Calculated properties

With PET-OMat-S (machine-learned potential), we obtain for InSb (Immm) a formation energy from the elements of 0.00 eV/atom. In the lab, InSb (F-43m) shows a formation enthalpy of -30.5 kJ/mol, or -0.158 eV/atom.

Calculations on B4 N1 P3 (Pmm2, orthorhombic) with PET-MAD-S 1.6+D3(BJ) (machine-learned potential) yield a formation energy from the elements of -0.42 eV/atom.

Calculations on Ge1 Pd2 Si2 (I4/mmm, tetragonal) with PBEsol yield a formation energy from the elements of -0.29 eV/atom.

With PBEsol, we obtain for Cu2 Sc1 Ti1 (Pmm2, orthorhombic) a formation energy from the elements of -0.14 eV/atom.

With PBEsol, we obtain for Hf1 N8 Ru1 Zr6 (P2/m, monoclinic) a formation energy from the elements of -1.66 eV/atom.

Calculations on Cs1 I6 Rb1 Sn1 (P4/nmm, tetragonal) with PBEsol yield a formation energy from the elements of -1.10 eV/atom.

With LDA, we obtain for Ga1 In1 Sb2 (P3m1, trigonal) a formation energy from the elements of -0.10 eV/atom.

Calculations on As1 O5 V2 (I41/amd, tetragonal) with PBE+U yield a formation energy from the elements of -2.10 eV/atom.

Calculations on Al3 Rh1 (Pm-3m, cubic) with rev-vdW-DF2 yield a formation energy from the elements of -0.42 eV/atom.

Calculations on GdY3Fe4O12 (Pm) with PBE+U yield a formation energy from the elements of -2.88 eV/atom.

With PBE, we obtain for Cr1 Ge2 Ni3 (Pnma, orthorhombic) a formation energy from the elements of -0.21 eV/atom.

With MACE-MPA-0 (machine-learned potential), we obtain for Cl1 I1 O2 Rb6 (P4/mmm, tetragonal) a formation energy from the elements of -1.35 eV/atom.

With PBEsol, we obtain for Hf1 O8 Ti2 V1 (Cmm2, orthorhombic) (remark: doubtful: it includes the strain energy of another functional's geometry) a formation energy from the elements of -2.96 eV/atom.

Calculations on Pb1 Se2 Sn1 (R-3m, rhombohedral) with PBEsol yield a formation energy from the elements of -0.49 eV/atom.

Calculations on Ge4 Si3 Sn1 (P3m1, trigonal) with PET-MAD-S 1.6 (machine-learned potential) yield a formation energy from the elements of 0.06 eV/atom.

With rVV10, we obtain for Al4 As1 B4 N7 (Pm, monoclinic) a formation energy from the elements of -0.78 eV/atom.

Calculations on 1T-PtS2 with rVV10 yield a formation energy from the elements of -0.47 eV/atom. As measured, PtS2 (P-3m1) has a formation enthalpy of -108.8 kJ/mol.

With LDA, we obtain for In2GeSiO7 (Cm) a formation energy from the elements of -2.20 eV/atom.

With MACE-MPA-0 (machine-learned potential), we obtain for N2 Ru1 Zr1 (R-3m, rhombohedral) a formation energy from the elements of -0.62 eV/atom.

Calculations on Hf1 O6 Sr2 Zr1 (Amm2, orthorhombic) with PBEsol yield a formation energy from the elements of -3.42 eV/atom.

Calculations on Pb1 Si1 Sn2 (Pmm2, orthorhombic) with PET-OMat-S (machine-learned potential) yield a formation energy from the elements of 0.23 eV/atom.

Calculations on PbCdSSe (Pmm2) with PBEsol (remark: doubtful: it includes the strain energy of another functional's geometry) yield a formation energy from the elements of -0.43 eV/atom.

Calculations on Li1 O12 Te3 V1 (P2, monoclinic) with PBE+U yield a formation energy from the elements of -1.64 eV/atom.

Calculations on CrPdOSe (Pm) with LDA yield a formation energy from the elements of -0.76 eV/atom.

With PBE, we obtain for Hf3V2Ru2In4 (Pbam) a formation energy from the elements of -0.20 eV/atom.

Calculations on O3 Si1 Zn1 (Imm2, orthorhombic) (initial symmetry: Cm (No. 8)) with PBEsol yield a formation energy from the elements of -2.17 eV/atom. Measurements on O3 Si1 Zn1 (phase not stated) find a formation enthalpy of -1260 kJ/mol (298 K).

With PBE, we obtain for Ga1 S1 Se1 Tl1 (R3m, rhombohedral) a formation energy from the elements of -0.50 eV/atom.

With SCAN, we obtain for C2 Ge3 Pb2 Si3 (R3m, rhombohedral) (remark: doubtful: it includes the strain energy of another functional's geometry) a formation energy from the elements of 0.53 eV/atom.

Calculations on Br1 Sb1 Te1 (P-6m2, hexagonal) with PET-MAD-S 1.6 (machine-learned potential) (remark: doubtful: it includes the strain energy of another functional's geometry) yield a formation energy from the elements of 0.13 eV/atom.

Calculations on Ge1 O1 S4 Ta3 (P-6m2, hexagonal) with PBEsol (remark: doubtful: it includes the strain energy of another functional's geometry) yield a formation energy from the elements of -0.46 eV/atom.

With LDA, we obtain for Li2 Nb1 O6 Ta1 (R3, rhombohedral) (remark: doubtful: it includes the strain energy of another functional's geometry) a formation energy from the elements of -2.96 eV/atom.

With PBEsol, we obtain for Bi1 O3 Sc1 (R3c, rhombohedral) a formation energy from the elements of -2.43 eV/atom.